Calculated properties

At the r²SCAN level, face-centered cubic iridium shows an isotropic shear modulus of 239 GPa, an isotropic Young's modulus of 593 GPa, an isotropic Poisson's ratio of 0.240, an elastic constant C11 of 635 GPa, an elastic constant C12 of 252 GPa and an elastic constant C13 of 252 GPa. Experiment gives it a shear modulus of 209 GPa (polycrystal, 298 K), a Young's modulus of 520 GPa (291 K), a Poisson's ratio of 0.26, a C11 of 580 GPa (single crystal, 300 K) and a C12 of 242 GPa (single crystal, 300 K).

At the vdW-DF-cx level, bunsenite (nickel(II) oxide) shows an isotropic shear modulus of 77.5 GPa, an isotropic Young's modulus of 208 GPa, an isotropic Poisson's ratio of 0.339, an elastic constant C11 of 388 GPa, an elastic constant C12 of 129 GPa and an elastic constant C13 of 129 GPa. As measured, it has a shear modulus of 84 GPa (298 K, fully dense), a Young's modulus of 231.9 GPa (single crystal, 298 K), a Poisson's ratio of 0.28 (single crystal, 298 K), a C11 of 344.6 GPa (bunsenite, single crystal, 298 K) and a C12 of 125 GPa.

According to r2SCAN+D3, AlB2-type scandium diboride has an isotropic shear modulus of 211 GPa, an isotropic Young's modulus of 468 GPa, an isotropic Poisson's ratio of 0.112, an elastic constant C11 of 527 GPa, an elastic constant C12 of 46.0 GPa and an elastic constant C13 of 66.7 GPa. Experiment gives it a Young's modulus of 480 GPa (experiment quoted from Levchenko et al.).

According to vdW-DF2, hcp erbium has an isotropic shear modulus of 27.4 GPa, an isotropic Young's modulus of 68.3 GPa, an isotropic Poisson's ratio of 0.246, an elastic constant C11 of 81.1 GPa, an elastic constant C12 of 26.8 GPa and an elastic constant C13 of 25.2 GPa. Experimentally, it has a shear modulus of 30 GPa (298 K), a Young's modulus of 69.9 GPa (hexagonal), a Poisson's ratio of 0.237 (hcp, 300 K), a C11 of 86.34 GPa (hexagonal, single crystal, 298 K), a C12 of 29.4 GPa (295 K, measured values compiled by Hearmon) and a C13 of 22.6 GPa (hexagonal, single crystal, 298 K).

According to PBE+D3, magnesium ferrite (space group Imma, orthorhombic) (remark: D3 may have made this false) has an isotropic shear modulus of 70.8 GPa, an isotropic Young's modulus of 185 GPa and an isotropic Poisson's ratio of 0.309. In the lab, MgFe2O4 (alloy, Fd-3m) shows a shear modulus of 80.1 GPa (ultrasonics at 300 MPa).

At the r2SCAN+rVV10 level, sodium manganese trifluoride (space group Pnma, orthorhombic) shows an isotropic shear modulus of 28.5 GPa, an isotropic Young's modulus of 75.3 GPa, an isotropic Poisson's ratio of 0.320, an elastic constant C11 of 131 GPa, an elastic constant C12 of 47.0 GPa and an elastic constant C13 of 58.9 GPa.

At the HSEsol level, zircon-type lutetium phosphate shows an isotropic shear modulus of 76.3 GPa, an isotropic Young's modulus of 199 GPa, an isotropic Poisson's ratio of 0.301, an elastic constant C11 of 312 GPa, an elastic constant C12 of 34.5 GPa and an elastic constant C13 of 109 GPa. Experimentally, it has a shear modulus of 73.3 GPa (Hill average of elastic constants measured by Brillouin scattering), a Young's modulus of 192.1 GPa (Hill average of elastic constants measured by Brillouin scattering), a Poisson's ratio of 0.31 (Hill average of elastic constants measured by Brillouin scattering), a C11 of 320 GPa (Brillouin scattering), a C12 of 36 GPa (Brillouin scattering) and a C13 of 115 GPa (Brillouin scattering).

According to r2SCAN0, BaMgF4 (space group Cmc21) has an isotropic shear modulus of 35.6 GPa, an isotropic Young's modulus of 89.7 GPa, an isotropic Poisson's ratio of 0.261, an elastic constant C11 of 147 GPa, an elastic constant C12 of 35.3 GPa and an elastic constant C13 of 69.5 GPa. Measurements on it find a shear modulus of 33.18 GPa (orthorhombic, 293 K, Hill average of measured single-crystal constants, ultrasonic pulse) and a Poisson's ratio of 0.269 (orthorhombic, 293 K, Hill average of single-crystal constants, ultrasonic pulse).

At the LDA level, B20 CoSi (space group P213) shows an isotropic shear modulus of 133 GPa, an isotropic Young's modulus of 341 GPa, an isotropic Poisson's ratio of 0.278, an elastic constant C11 of 427 GPa, an elastic constant C12 of 170 GPa and an elastic constant C13 of 170 GPa. As measured, it has a C11 of 354.3 GPa (single crystal, 6.5 K, sound velocities) and a C12 of 133.2 GPa (single crystal, 6.5 K, sound velocities).

According to GGA-PBEsol, GdFeO3-type YTiO3 has an isotropic shear modulus of 84.7 GPa, an isotropic Young's modulus of 223 GPa, an isotropic Poisson's ratio of 0.314, an elastic constant C11 of 340 GPa, an elastic constant C12 of 147 GPa and an elastic constant C13 of 170 GPa.

At the BLYP level, bertrandite (Be4Si2O7(OH)2) shows an isotropic shear modulus of 73.9 GPa, an isotropic Young's modulus of 170 GPa, an isotropic Poisson's ratio of 0.152, an elastic constant C11 of 234 GPa, an elastic constant C12 of 25.5 GPa and an elastic constant C13 of 31.4 GPa.

At the rVV10 level, cubic RbBH4 (space group F-43m) shows an isotropic shear modulus of 8.82 GPa, an isotropic Young's modulus of 22.4 GPa, an isotropic Poisson's ratio of 0.271, an elastic constant C11 of 40.7 GPa, an elastic constant C12 of 4.2 GPa and an elastic constant C13 of 4.2 GPa.

According to r2SCANh, rock-salt lithium hydride has an isotropic shear modulus of 44.9 GPa, an isotropic Young's modulus of 95.4 GPa, an isotropic Poisson's ratio of 0.0628, an elastic constant C11 of 84.1 GPa, an elastic constant C12 of 12.5 GPa and an elastic constant C13 of 12.5 GPa. Experimentally, it has a shear modulus of 36.5 GPa (polycrystal, 298 K, 7Li isotope, Voigt average of single-crystal constants, ultrasound), a Young's modulus of 77.6 GPa (powder, ultrasonic pulse-echo), a Poisson's ratio of 0.106 (isotropic average of measured elastic constants), a C11 of 63.6 GPa (single crystal, ultrasonic sound velocity) and a C12 of 14.85 GPa (single crystal, 298 K, natural Li isotopes, adiabatic).

At the optB88-vdW level, chromium germanium carbide MAX phase shows an isotropic shear modulus of 86.8 GPa, an isotropic Young's modulus of 225 GPa, an isotropic Poisson's ratio of 0.294, an elastic constant C11 of 278 GPa, an elastic constant C12 of 132 GPa and an elastic constant C13 of 124 GPa. Experiment gives it a shear modulus of 80 GPa (211 MAX phase), a Young's modulus of 200 GPa (polycrystal) and a Poisson's ratio of 0.29 (ultrasound).

According to HSE06+D3, γ-copper iodide has an isotropic shear modulus of 14.4 GPa, an isotropic Young's modulus of 39.1 GPa, an isotropic Poisson's ratio of 0.358, an elastic constant C11 of 56.5 GPa, an elastic constant C12 of 40.4 GPa and an elastic constant C13 of 40.4 GPa. When CuI (F-43m) is measured, the C11 is 45.1 GPa (sphalerite) and the C12 is 30.7 GPa (sphalerite).

According to vdW-DF-cx, body-centered orthorhombic beryllium hydride has an isotropic shear modulus of 26.2 GPa, an isotropic Young's modulus of 58.9 GPa, an isotropic Poisson's ratio of 0.126, an elastic constant C11 of 52.1 GPa, an elastic constant C12 of 1.5 GPa and an elastic constant C13 of 2.4 GPa.

According to vdW-DF-cx, ceria (cerium dioxide) has an isotropic shear modulus of 77.9 GPa, an isotropic Young's modulus of 205 GPa, an isotropic Poisson's ratio of 0.317, an elastic constant C11 of 348 GPa, an elastic constant C12 of 107 GPa and an elastic constant C13 of 107 GPa. In experiments on it, the shear modulus is 82.7 GPa (cubic fluorite, ceramic, ultrasonic shear sound speed and XRD density), the Young's modulus is 200 GPa (ceramic, 297 K), the Poisson's ratio is 0.3 (fluorite), the C11 is 403 GPa (fluorite, single crystal, 298 K) and the C12 is 105 GPa (fluorite, single crystal, 298 K).

According to HSE, the lanthanum nickel oxide LaNiO2 (space group P4/mmm, tetragonal) has an isotropic shear modulus of 71.4 GPa, an isotropic Young's modulus of 186 GPa, an isotropic Poisson's ratio of 0.302, an elastic constant C11 of 325 GPa, an elastic constant C12 of 140 GPa and an elastic constant C13 of 58.6 GPa.

According to GGA-PBEsol, δ-aluminium oxyhydroxide (space group Pmn21, orthorhombic) has an isotropic shear modulus of 147 GPa, an isotropic Young's modulus of 346 GPa, an isotropic Poisson's ratio of 0.175, an elastic constant C11 of 412 GPa, an elastic constant C12 of 76.3 GPa and an elastic constant C13 of 94.0 GPa. Experimentally, it has a shear modulus of 145.2 GPa (single crystal, Brillouin scattering).

According to revPBE+D3, lanthanum zirconate (space group Fd-3m, cubic) has an isotropic shear modulus of 84.4 GPa, an isotropic Young's modulus of 215 GPa, an isotropic Poisson's ratio of 0.275, an elastic constant C11 of 266 GPa, an elastic constant C12 of 106 GPa and an elastic constant C13 of 106 GPa. In the lab, it shows a shear modulus of 94.2 GPa (pyrochlore, ceramic, 298 K, fully dense value, ultrasonic pulse-echo), a Young's modulus of 238.8 GPa (pyrochlore, ceramic, 298 K, fully dense value, ultrasonic pulse-echo) and a Poisson's ratio of 0.28.

At the rev-vdW-DF2 level, cubic tin(II) telluride shows an isotropic shear modulus of 28.6 GPa, an isotropic Young's modulus of 69.8 GPa, an isotropic Poisson's ratio of 0.220, an elastic constant C11 of 123 GPa, an elastic constant C12 of 0.6 GPa and an elastic constant C13 of 0.6 GPa. When it is measured, the shear modulus is 19.7 GPa (ultrasonic pulse echo), the Young's modulus is 51.2 GPa (ultrasonic pulse echo), the Poisson's ratio is 0.3 (ultrasonic pulse echo), the C11 is 109.3 GPa (cubic, 293 K) and the C12 is 7.5 GPa (298 K).

According to rev-vdW-DF2, EuO (space group Fm-3m) has an isotropic shear modulus of 67.7 GPa, an isotropic Young's modulus of 168 GPa, an isotropic Poisson's ratio of 0.238, an elastic constant C11 of 226 GPa, an elastic constant C12 of 46.9 GPa and an elastic constant C13 of 46.9 GPa. In the lab, EuO (Fm-3m) shows a C11 of 192 GPa (78 K) and a C12 of 42.5 GPa (78 K).

At the HSE level, cubic trivanadium silicide shows an isotropic shear modulus of 68.2 GPa, an isotropic Young's modulus of 185 GPa, an isotropic Poisson's ratio of 0.355, an elastic constant C11 of 312 GPa, an elastic constant C12 of 162 GPa and an elastic constant C13 of 162 GPa. In experiments on V3Si (Pm-3n), the Young's modulus is 213 GPa (ultrasonic), the Poisson's ratio is 0.298, the C11 is 233.6 GPa (A15, single crystal, 77 K) and the C12 is 151 GPa (single crystal, 77 K, ultrasonic).

At the GGA-PBEsol level, sylvanite AgAuTe4 shows an isotropic shear modulus of 23.8 GPa, an isotropic Young's modulus of 59.4 GPa, an isotropic Poisson's ratio of 0.248, an elastic constant C11 of 68.8 GPa, an elastic constant C12 of 31.2 GPa and an elastic constant C13 of 23.6 GPa.

At the RPBE level, cubic europium(II) fluoride shows an isotropic shear modulus of 26.1 GPa, an isotropic Young's modulus of 67.6 GPa, an isotropic Poisson's ratio of 0.294, an elastic constant C11 of 99.5 GPa, an elastic constant C12 of 32.4 GPa and an elastic constant C13 of 32.4 GPa. In experiments on it, the shear modulus is 30.81 GPa (fluorite, 300 K, Hill average, ultrasonic pulse), the Poisson's ratio is 0.294 (fluorite, 300 K, Hill average, ultrasonic pulse), the C11 is 121.6 GPa (fluorite, single crystal, 77 K, ultrasonic) and the C12 is 43.4 GPa (fluorite, single crystal, 300 K, ultrasonic).

At the HSE06+D3 level, nickelphosphide (trinickel phosphide) shows an isotropic shear modulus of 87.1 GPa, an isotropic Young's modulus of 231 GPa, an isotropic Poisson's ratio of 0.327, an elastic constant C11 of 321 GPa, an elastic constant C12 of 187 GPa and an elastic constant C13 of 161 GPa.

According to r2SCAN0, Mn3Al2Si3O12 (space group Ia-3d, cubic) has an isotropic shear modulus of 102 GPa, an isotropic Young's modulus of 259 GPa, an isotropic Poisson's ratio of 0.272, an elastic constant C11 of 329 GPa, an elastic constant C12 of 120 GPa and an elastic constant C13 of 120 GPa. As measured, it has a shear modulus of 93.35 GPa (garnet, 298 K, Hill average from single-crystal constants, resonance), a Poisson's ratio of 0.274 (garnet, 298 K, Hill average from single-crystal constants, resonance), a C11 of 309.5 GPa (spessartite, garnet, single crystal, 298 K, 95 mol% spessartite) and a C12 of 113.5 GPa (spessartite, garnet, single crystal, 298 K, 95 mol% spessartite).

According to r2SCANh, hexagonal close-packed ruthenium has an isotropic shear modulus of 226 GPa, an isotropic Young's modulus of 561 GPa, an isotropic Poisson's ratio of 0.240, an elastic constant C11 of 654 GPa, an elastic constant C12 of 206 GPa and an elastic constant C13 of 197 GPa. As measured, Ru (P63/mmc) has a shear modulus of 173 GPa (hcp, 298 K, annealed), a Young's modulus of 414 GPa (annealed), a Poisson's ratio of 0.25 (hcp, 298 K, annealed), a C11 of 562.6 GPa (hcp, single crystal, 298 K, adiabatic), a C12 of 188 GPa (hcp, 300 K) and a C13 of 168 GPa (hcp, 300 K).

At the PBE+D3 level, spinel ZnFe2O4 (space group Fd-3m) shows an isotropic shear modulus of 57.0 GPa, an isotropic Young's modulus of 153 GPa, an isotropic Poisson's ratio of 0.341, an elastic constant C11 of 210 GPa, an elastic constant C12 of 135 GPa and an elastic constant C13 of 135 GPa. When ZnFe2O4 (Fd-3m) is measured, the shear modulus is 62.5 GPa (single crystal, Hill average of ultrasonic elastic constants of Watanabe et al.), the C11 is 250.5 GPa (ultrasonic phase comparison) and the C12 is 148.4 GPa (ultrasonic phase comparison).

According to GGA-PBEsol, matlockite-type strontium chlorofluoride (space group P4/nmm, tetragonal) has an isotropic shear modulus of 26.7 GPa, an isotropic Young's modulus of 68.8 GPa, an isotropic Poisson's ratio of 0.289, an elastic constant C11 of 92.5 GPa, an elastic constant C12 of 29.2 GPa and an elastic constant C13 of 42.0 GPa. As measured, it has a C11 of 93.8 GPa (ultrasonic and Brillouin scattering) and a C12 of 29.6 GPa (ultrasonic and Brillouin scattering).

According to HSE06+D3, beryl (Be3Al2Si6O18) has an isotropic shear modulus of 79.0 GPa, an isotropic Young's modulus of 208 GPa, an isotropic Poisson's ratio of 0.318, an elastic constant C11 of 318 GPa, an elastic constant C12 of 137 GPa and an elastic constant C13 of 128 GPa. Experiment gives it a shear modulus of 78.8 GPa (beryl, single crystal, 298 K), a Poisson's ratio of 0.306 (beryl, single crystal, 298 K, sample of density 2.724 g/cm3, Hill average from single-crystal elastic constants, ultrasonic pulse), a C11 of 278.1 GPa (beryl, single crystal, 298 K), a C12 of 128.9 GPa (hexagonal, single crystal, 298 K) and a C13 of 118.5 GPa (hexagonal, single crystal, 298 K).

According to BLYP, alpha-cobalt (space group P63/mmc, hexagonal) has an isotropic shear modulus of 85.9 GPa, an isotropic Young's modulus of 224 GPa, an isotropic Poisson's ratio of 0.301, an elastic constant C11 of 307 GPa, an elastic constant C12 of 149 GPa and an elastic constant C13 of 108 GPa. In the lab, it shows a shear modulus of 76.532 GPa, a Young's modulus of 207 GPa (hcp), a Poisson's ratio of 0.31 (polycrystal, 295 K), a C11 of 307 GPa (hcp), a C12 of 166.1 GPa (hcp) and a C13 of 103 GPa (hcp).